Computed values

| compound | symmetry | method | remark | result | expt. |
|---|---|---|---|---|---|
| KInO2 | R-3m | DFT-HSE06 | - | calculated least direct gap 3.87 eV | - |
| NaNbO2 | P63/mmc | DFT-HSE06 | - | calculated least direct gap 2.41 eV | - |
| ZnNiF6 | P21/c | DFT-HSE06 | - | calculated least direct gap 3.66 eV | - |
| CuP3 | I-42d | DFT-HSE06 | - | calculated least direct gap 1.14 eV; density 3.78 g/cm³; energy above competing phases 86 meV/atom | - |
| scandium orthoaluminate perovskite | Pnma | PBE0 | - | calculated least direct gap 7.55 eV; density 4.31 g/cm³ | density 4.28 g/cm³ (perovskite) |
| Pd(IO3)2 (palladium(II) iodate) | P-1 | DFT-HSE06 | - | calculated least direct gap 3.00 eV | - |
| seligmannite (PbCuAsS3) | - | DFT-HSE06 | - | calculated least direct gap 1.70 eV | band gap 1.33 eV (295 K) |
| ZnP2H4 | I-42d | DFT-HSE06 | - | calculated least direct gap 4.34 eV | - |
| TlOCl (thallium(III) oxychloride) | R-3m | DFT-HSE06 | - | calculated least direct gap 2.02 eV | - |
| AlOCl | Pmmn | r2SCAN+rVV10 | - | calculated least direct gap 6.90 eV | - |
| Sr3Sn2O7 | I4/mmm | DFT-HSE06 | - | calculated least direct gap 4.39 eV | - |
| Al3BPN3 | P3m1 | DFT-HSE06 | - | calculated least direct gap 2.45 eV | - |
| ordered Sr0.25Ca0.75O | Pm-3m | DFT-r2SCAN | - | calculated least direct gap 3.90 eV | - |
| TlIF4 | P4/m | vdW-DF-cx | - | calculated least direct gap 2.49 eV | - |
| HfGe2N4 | P-3m1 | DFT-HSE06 | - | calculated least direct gap 2.68 eV | - |
| K3CuO2 | I4/mmm | DFT-HSE06 | - | calculated least direct gap 2.96 eV | - |
| ordered K1.5Na0.5MoO4 | C2/c | DFT-r2SCAN | - | calculated least direct gap 4.89 eV | - |
| scheelite-type sodium technetate(VII) | - | DFT-HSE06 | - | calculated least direct gap 4.21 eV | - |
| TlBi(AsO4)2 | Pm | DFT-HSE06 | - | calculated least direct gap 2.62 eV | - |
| Hg3SiO2F6 | P-3m1 | HSE06+D3 | - | calculated least direct gap 3.80 eV; density 6.87 g/cm³; energy above competing phases -82 meV/atom | - |
| RuTeS | P213 | r2SCAN+rVV10 | - | calculated least direct gap 1.08 eV | - |
| Li4AsCl | I41/a | DFT-HSE06 | - | calculated least direct gap 2.97 eV | - |
| CuAlSnTe4 | I-4 | DFT-HSE06 | - | calculated least direct gap 1.07 eV | - |
| CdCl2 (cadmium dichloride) | C2/m | DFT-HSE06 | - | calculated least direct gap 4.47 eV | CdCl2 (R-3m): band gap 6.4 eV (single crystal, near-normal-incidence reflectance) |
| RbYS2 | R-3m | DFT-HSE06 | - | calculated least direct gap 4.02 eV | - |
| Tm(SeO3)Cl | Pnma | DFT-HSE06 | 4f levels left out | calculated least direct gap 6.09 eV | - |
| ZnB2O4 | I-4 | DFT-r2SCAN | - | calculated least direct gap 6.03 eV | - |
| vacancy-ordered double perovskite cesium hexabromostannate(IV) | Fm-3m | DFT-HSE06 | - | calculated least direct gap 2.20 eV | - |
| ordered Ba0.5Sr0.5F2 | P4/nmm | r2SCAN+rVV10 | - | calculated least direct gap 7.33 eV | - |
| Li3TaO4 | P2/c | DFT-HSE06 | - | calculated least direct gap 6.16 eV | Li3TaO4 (alloy, Fm-3m): smallest direct gap 4.95 eV (diffuse reflectance) |
| scheelite-type silver pertechnetate | - | DFT-HSE06 | - | calculated least direct gap 2.93 eV | - |
| Al2CO (aluminium monoxycarbide) | Pmc21 | DFT-HSE06 | - | calculated least direct gap 3.62 eV | - |